rhombohedral BiAlO3 in R3c | r²SCAN+rVV10 | bulk modulus B<sub>0</sub> 144 GPa
Ni2Si3 in Pnma | r²SCAN | bulk modulus B<sub>0</sub> 146 GPa
intermetallic ErTl<sub>7</sub> in Fm-3m | r²SCAN+rVV10 | bulk modulus B<sub>0</sub> 48 GPa
W4Ni2C in Fd-3m | r²SCAN | bulk modulus B<sub>0</sub> 329 GPa
intermetallic Y<sub>2</sub>CuAg in P4/mmm | r²SCAN | bulk modulus B<sub>0</sub> 73 GPa
intermetallic Zr<sub>12</sub>AgAl<sub>3</sub> in P4/mmm | r²SCAN | bulk modulus B<sub>0</sub> 102 GPa
Ti3TcZn2 in P4/mmm | r²SCAN | bulk modulus B<sub>0</sub> 143 GPa
TiVO3 in R-3 | r²SCAN | bulk modulus B<sub>0</sub> 205 GPa
PbFCl-type YSF | r²SCAN | bulk modulus B<sub>0</sub> 114 GPa
Er2 O9 Se3 in P-1 | r²SCAN | bulk modulus B<sub>0</sub> 46 GPa
lanthanum gold oxide (La<sub>4</sub>Au<sub>2</sub>O) in Cmce | r²SCAN+rVV10 | bulk modulus B<sub>0</sub> 70 GPa
B2 S4 Sr1 in P2<sub>1</sub>/c | r²SCAN+rVV10 | bulk modulus B<sub>0</sub> 54 GPa
intermetallic HfPtAl in P-62c | r²SCAN | bulk modulus B<sub>0</sub> 175 GPa
Sc3 Si1 Te2 in I4/mmm | r²SCAN | bulk modulus B<sub>0</sub> 65 GPa
intermetallic NiRu in P4/mmm | r²SCAN | bulk modulus B<sub>0</sub> 281 GPa
rubidium mercury arsenide (RbHgAs) in P6<sub>3</sub>/mmc | r²SCAN+rVV10 | bulk modulus B<sub>0</sub> 31 GPa
zirconium copper phosphide (ZrCuP<sub>2</sub>) in P4/nmm | r²SCAN | bulk modulus B<sub>0</sub> 141 GPa
niobium palladium germanide (NbPdGe) in Pnma | r²SCAN+rVV10 | bulk modulus B<sub>0</sub> 196 GPa
CuZr12Sn3O32 in I-43m | r²SCAN | bulk modulus B<sub>0</sub> 226 GPa
MoSI in F-43m | r²SCAN+rVV10 | bulk modulus B<sub>0</sub> 55 GPa
La5 N1 O2 S4 in C2/m | r²SCAN | bulk modulus B<sub>0</sub> 82 GPa
Tb4CBi2 in I4/mmm | r²SCAN | bulk modulus B<sub>0</sub> 65 GPa
Si2 Te1 in P-1 | r²SCAN+D4 | bulk modulus B<sub>0</sub> 30 GPa
hP12-WB<sub>2</sub> | PBEsol | bulk modulus B<sub>0</sub> 338 GPa; vs lab value: bulk modulus = 349 GPa (powder, ultrasonic)